First-principles data

r2SCAN+SOC predicts that a (10-10) slab of Zr3RuZn2 (P-3m1, trigonal) (8.0 Å thick) has a work function of 3.79 eV. r2SCAN+rVV10 gives the (010) surface of Sc3AsTe (P21/m) (3.9 Å film) a work function of 3.38 eV. HSE gives a (110) slab of Cr3C2 (Cmcm, orthorhombic) (10.7 Å thick) a work function of 4.16 eV. TM predicts that the (101) surface of NbRh (P4/mmm) (6.8 Å film) has a work function of 4.69 eV. HSE gives the (001) surface of LaRhSn2 (Cmcm) (9.2 Å film) a work function of 4.12 eV. LDA predicts that a (11-20) slab of Ti4CP2N (P-3m1, trigonal) (6.3 Å thick) has a work function of 4.12 eV. rVV10 gives a free-standing 2D crystal of ScGeSe3 (Cmc21, orthorhombic) (N = 2 layers) (remark: doubtful) a work function of 5.70 eV. r2SCAN+D3(BJ) gives a (100) slab of V5Si (Cmmm, orthorhombic) (6.1 Å thick) a work function of 4.96 eV. HSE predicts that the (110) surface of Mg4In3Ga2 (C2/m) (8.0 Å film) (remark: doubtful: the cells may differ in a second way, such as a distortion that only some of them made, so their differences needn't come from the stated change) has a work function of 4.02 eV. r2SCAN+SOC predicts that a (001) slab of La2GaTe (Cmcm, orthorhombic) (8.7 Å thick) has a work function of 2.83 eV. r²SCAN predicts that a (001) slab of Y3Cu4Si2 (C2/m, monoclinic) (23.0 Å thick) (remark: doubtful: the cells may differ in a second way, such as a distortion that only some of them made, so their differences needn't come from the stated change) has a work function of 3.04 eV. r²SCAN gives a (100) slab of Pt7AlGe2 (I4/mmm, tetragonal) (6.0 Å thick) a work function of 5.03 eV. r2SCAN+SOC gives a (10-10) slab of Hf2TiAl3 (P63/mmc, hexagonal) (13.9 Å thick) a work function of 4.00 eV. LDA gives a (100) slab of CuInSn (P4/nmm, tetragonal) (4.5 Å thick) a work function of 4.39 eV. HSE gives a (100) slab of BiSb3Te6 (Imm2, orthorhombic) (8.7 Å thick) a work function of 4.37 eV. HSE predicts that a (11-20) slab of LaFe (R-3m, rhombohedral) (3.9 Å thick) (remark: doubtful) has a work function of 2.83 eV. GGA-PBEsol gives a (10-11) slab of alpha-Ti (15.4 Å thick) a work function of 4.12 eV. In the lab, Ti (P63/mmc) shows a work function of 4.33 eV. r²SCAN gives a (110) slab of HfPdZn2 (F-43m, cubic) (8.9 Å thick) a work function of 4.36 eV. r2SCAN+SOC gives the neutral point defect V_Se (next to 1 Ta and 2 W) in a sheet of TaWS2Se2 (simulation box of 36 atoms) (remark: doubtful) a work function of 5.64 eV. HSE gives a (001) slab of RuRh4 (I4/m, tetragonal) (3.8 Å thick) a work function of 5.07 eV. v2-sregTM gives the (110) surface of Ru2GeSn (P4/mmm) (6.5 Å film) a work function of 4.68 eV. WC gives a film, in (001) orientation, of TaPt2 (approximately 10 Å thick) a work function of 4.76 eV. r²SCAN predicts that a (11-20) slab of δ-Pd2Al3 (6.3 Å thick) has a work function of 4.66 eV. r²SCAN predicts that the (10-10) surface of Au3Bi5Sb (P31m) (5.9 Å film) (remark: doubtful) has a work function of 4.08 eV. GGA-PBEsol gives a (100) slab of YbFe4Ge2 (P42/mnm, tetragonal) (10.6 Å thick) a work function of 4.48 eV. LDA predicts that a film, in (100) orientation, of CaZn2GaAl (thickness ≈ 10 Å, indexed as {100} in the underlying tetragonal cell) has a work function of 3.77 eV. LDA predicts that a (001) slab of IrB (Pnma, orthorhombic) (8.1 Å thick) has a work function of 4.98 eV. SCAN+rVV10 predicts that a (0001) slab of Ta3Mo4 (R-3m, rhombohedral) (19.5 Å thick) has a work function of 3.99 eV. WC predicts that a (110) slab of TaRuAu (I4mm, tetragonal) (7.0 Å thick) has a work function of 4.94 eV. GGA-PBEsol predicts that a (110) slab of Ti3Cu2 (I4/mmm, tetragonal) (8.7 Å thick) has a work function of 4.30 eV. r²SCAN predicts that a (110) slab of NbPdSi (Pnma, orthorhombic) (4.9 Å thick) has a work function of 4.53 eV. GGA-PBEsol predicts that a (10-10) slab of YScO2 (R-3m, rhombohedral) (10.2 Å thick) has a work function of 3.06 eV.